Simulation summary

- Ac2O2Te (space group #139): r2SCAN theoretical minimum direct energy gap 2.77 eV, theoretical band gap with SOC 2.37 eV
- Na2BaMn(PO4)2 (space group #164): HSE06 theoretical minimum direct energy gap 5.44 eV
- Rb3EuF7 (space group Cm): HSE06 theoretical minimum direct energy gap 1.07 eV
- strontium tin sulfide (SrSnS3) (space group #62): HSE06 theoretical minimum direct energy gap 1.92 eV, theoretical band gap with SOC 1.61 eV, theoretical spin-orbit-corrected direct band-gap energy 1.92 eV
- EuSi6ON8 (space group #44): r2SCAN theoretical minimum direct energy gap 1.57 eV
- Ga2Te2Se (space group #44): HSE06 theoretical minimum direct energy gap 1.98 eV, theoretical band gap with SOC 1.72 eV, theoretical spin-orbit-corrected direct band-gap energy 1.81 eV [experiment: Ga2Te2Se (defect zincblende with ordered vacancy planes, F-43m): band gap = 1.22 eV (optical transmission and reflectance); Ga2Te2Se (defect zincblende, vacancies without long-range order, F-43m): band gap = 1.27 eV (optical transmission and reflectance)]
- Sr3GdRhO6 (space group R-3c): HSE06 theoretical minimum direct energy gap 4.02 eV
- europium phosphate (EuPO4) (space group #14): HSE06 theoretical minimum direct energy gap 2.89 eV
- sodium manganese antimonide (NaMnSb) (space group #129): HSE06 theoretical minimum direct energy gap 1.72 eV, theoretical band gap with SOC 1.22 eV
- Hg(PF6)Cl (space group C2): HSE06 theoretical minimum direct energy gap 3.83 eV, theoretical band gap with SOC 3.64 eV, theoretical spin-orbit-corrected direct band-gap energy 3.80 eV
- iridium thallium lead hydride (IrTlPbH6) (space group #156): HSE06 theoretical minimum direct energy gap 2.88 eV, theoretical band gap with SOC 2.55 eV, theoretical spin-orbit-corrected direct band-gap energy 2.67 eV
- C15H19NO4S (space group #4): HSE06 theoretical minimum direct energy gap 5.09 eV, theoretical band gap with SOC 5.04 eV